DFT results

rhombohedral K3Ag3As2 (space group R-3m) | vdW-DF3-opt2 | volume 27.1 Å³ per atom [measured: volume 27.64 Å³/atom (diffraction)]
monoclinic Ba2GaSnAs (space group P21/m) | r²SCAN | volume 36.1 Å³ per atom
monoclinic BiSbGe2O7 (space group C2) | PBEsol | volume 14.2 Å³ per atom
tetragonal BaPb3Cu4Te8 (space group I4mm) | PBEsol | volume 28.3 Å³ per atom